Calculated properties

## tetragonal ScAgCu₂F₈ (I4̄), (001) in-plane biaxial strain of +2.4%
DFT (r2SCAN) results
total magnetic moment per atom: 0.17 μB/atom

## α-AlH₃, 10 GPa
vdW-DF-C09 results
V/N: 6.9 Å³ per atom
expt.: AlH3 (Pnnm) at ambient pressure: volume 9.52 Å³/atom (293 K, diffraction)

## cubic Au₃Cu (Pm3̄m), (110) in-plane biaxial strain of -2%
EAM (force field) results
energy relative to the unstrained structure: 6.861 meV per atom
mean in-plane stress σ∥ (positive = tensile): -3.279 GPa

## tetragonal GaMnIr₂ (P4/mmm)
DFT (PBEsol) results
C12: 139.0 GPa
C13: 223.9 GPa
C33: 322.7 GPa
C44: 149.9 GPa
max. atomic spin moment ms: 3.366 Bohr magnetons
Hill-averaged Poisson ratio: 0.347

## ZrSi3S8 (C2/m)
rVV10 results
calculated E_gap: 0.18 eV

## tetragonal Mg₃Hg₂S₄Se (I4̄m2)
DFT-LDA results
me*: 0.15 m₀

## orthorhombic RuPd₃Ir₂Si₃ (Imm2)
hybrid DFT (HSE06) results
remark: doubtful: it includes the strain energy of another functional's geometry
E_f: -0.63 eV per atom

## tetragonal GdBi₂O₄Cl (P4/mmm), -3% (001) biaxial strain, out-of-plane dimension fixed
hybrid DFT (HSE06) results
total magnetic moment per atom: 0.88 μB/atom

## orthorhombic CsAlSe₂ (Immm), 8 GPa
hybrid DFT (HSE06) results
unit cell dimension a: 5.745 Å
unit-cell edge length b: 6.941 Å
lattice parameter c: 10.49 Å
mass density: 5.047 g cm⁻³
⟨dNN⟩: 2.579 Å

## tetragonal CdSn₄Se₅ (I4/m), (001) in-plane biaxial strain of -0.75%
PET-OMAD-S (machine-learned potential) results
energy relative to the unstrained structure: 1.297 meV per atom
mean in-plane stress σ∥ (positive = tensile): -1.096 GPa

## hexagonal SnSe (P6̄m2)
DFT (r2SCAN) results
θD^el: 151.8 K
expt.: SnSe (Pnma): Debye temperature 142 K (300 K, from elastic constants, derived from sound speeds along b, ultrasonic pulse-echo)

## monoclinic ScNaV₂O₇ (C2)
hybrid DFT (HSE06) results
V/N: 13.7 Å³ per atom

## SiC2N4 (Pn-3m), +2.4% biaxial strain in the (111) plane
r²SCAN+rVV10 results
V/N: 19.4 Å³ per atom

## YAlC (Cmcm)
DFT (r2SCAN) results
V/N: 16.4 Å³ per atom

## trigonal Cd₅PbS₅Te (P3m1)
hybrid DFT (HSE06) results
calculated Eg (direct): 0.930 eV
hole effective mass (harmonic mean over directions): 0.370 m₀

## chalcopyrite AgAlS₂ (I4̄2d)
DFT (PBEsol) results
me*: 0.21 m₀

## tetragonal Ti₅Se₄ (I4/m), 7.5 GPa
HSE12 results
calculated E_gap: 0.00 eV

## tetragonal MgScAlTe₄ (I4̄)
GLLB-SC results
me*: 0.56 m₀

## tetragonal Nb₄Cr (I4/m)
PET-OMat-S (machine-learned potential) results
V/N: 17.0 Å³ per atom

## orthorhombic LiVNO (Pmmn)
DFT-LDA results
calculated E_gap: 0.00 eV

## tetragonal Na₂ZnSnSe₄ (I4̄2m), 1 GPa
revTPSS results
V/N: 22.8 Å³ per atom

## tetragonal FePtPdCo (I4̄m2)
EAM (force field) results
remark: without LO-TO splitting
top zone-centre optical mode: 255 cm^-1

## orthorhombic PbAl₂SnO₆ (Amm2)
DFT (r2SCAN) results
median optical transition energy: 7.310 eV

## rhombohedral PbOsF₆ (R3̄m)
DFT-LDA results
remark: doubtful: it includes the strain energy of another functional's geometry
E_f: -2.06 eV per atom